Simulation summary

crystal & symmetry & case & measured & theory & result \\
\hline
rhombohedral Hf4C3N & R-3m & - & - & DFT (PBE) & lattice constant a 3.272 Å; lattice constant c 31.99 Å \\
hexagonal Sb2InP3 & P-6m2 & - & - & DFT (PBE) & lattice constant a 4.646 Å; lattice constant c 8.665 Å; density 4.626 g/cm³; mean distance to the nearest neighbour 2.682 Å; shortest distance between two atoms 2.682 Å \\
trigonal Au2CuSn3 intermetallic & P-3m1 & - & - & DFT (PBEsol) & lattice constant a 4.268 Å; lattice constant c 16.00 Å; density 10.70 g/cm³; mean distance to the nearest neighbour 2.698 Å; shortest distance between two atoms 2.585 Å \\
CaSnSiO5 & C2/c & - & a = 6.668 Å (X-ray diffraction, on the paper's own axes) & DFT (PBE) & lattice constant a 6.799 Å; lattice constant b 8.996 Å; lattice constant c 7.267 Å \\
trigonal ordered MoSe0.5Te1.5 & P3m1 & - & - & rVV10 & lattice constant a 3.537 Å; lattice constant c 27.89 Å \\
tetragonal lanthanum iron cobalt silicide (La2FeCoSi2) & P-4m2 & germanium-for-silicon substitution (Ge_{Si}), 1/8 substitution & - & DFT (PBE) & lattice constant a 4.046 Å; lattice constant c 7.377 Å; mean distance from the doped site to its 4 nearest neighbours 2.412 Å; change in volume per atom 0.413 % \\
sulvanite-type Cu3TaS4 & P-43m & Sb substituting for S, 1 in 16 & - & DFT (PBE) & lattice constant a 5.593 Å; mean distance from the doped site to its 4 nearest neighbours 2.647 Å; change in volume per atom 1.419 % \\
Ta2NbC3 & I4/mmm & N substituting for C (next to 4 Nb and 2 Ta), 1 in 15 & - & DFT (PBEsol) & lattice constant a 3.140 Å; lattice constant c 13.33 Å; mean distance from the doped site to its 6 nearest neighbours 2.254 Å; change in volume per atom -0.246 % \\
zinc selenide (ZnSe) & - & slab model of the (110) surface, ca. 8 Å thick & - & DFT (PBEsol) & lattice constant a 3.987 Å; lattice constant b 5.638 Å; mean distance to the nearest neighbour 2.394 Å; height between the outermost atoms 6.367 Å \\
orthorhombic BiSeCl & Pnma & - & - & DFT (PBEsol) & lattice constant a 12.75 Å; lattice constant b 4.070 Å; lattice constant c 7.281 Å \\
monoclinic SnTiS2Se2 & P2/m & niobium-for-tin substitution (Nb_{Sn}), 1/4 substitution & - & PBE+D3(BJ) & lattice constant a 5.735 Å; lattice constant b 3.613 Å; lattice constant c 6.226 Å; mean distance from the doped site to its 6 nearest neighbours 2.504 Å; change in volume per atom -2.089 % \\
hexagonal NbSiC2 & P63mc & phosphorus-for-carbon substitution (P_{C}) (next to 1 Nb and 3 Si), 1/16 substitution & - & DFT (r2SCAN) & lattice constant a 3.227 Å; lattice constant c 11.23 Å; mean distance from the doped site to its 4 nearest neighbours 2.271 Å; change in volume per atom 2.941 % \\
rhombohedral Hf5C2N3 & R-3m & - & - & DFT (PBE) & lattice constant a 3.243 Å; lattice constant c 39.65 Å \\
monoclinic yttrium scandium indium nitride (YSc3InN5) & Cm & - & - & DFT (PBEsol) & lattice constant a 10.78 Å; lattice constant b 3.255 Å; lattice constant c 7.929 Å \\
4H-ZnS & P63mc & - & a = 3.82, c = 12.48 Å (4H) & DFT (PBE) & lattice constant a 3.845 Å; lattice constant c 12.58 Å \\
hexagonal ordered AlTe0.5Se0.5 & P63mc & phosphorus-for-selenium substitution (P_{Se}), 1/8 substitution & - & r2SCAN+D3(BJ) & lattice constant a 3.924 Å; lattice constant c 16.56 Å; mean distance from the doped site to its 3 nearest neighbours 2.355 Å; change in volume per atom -1.776 % \\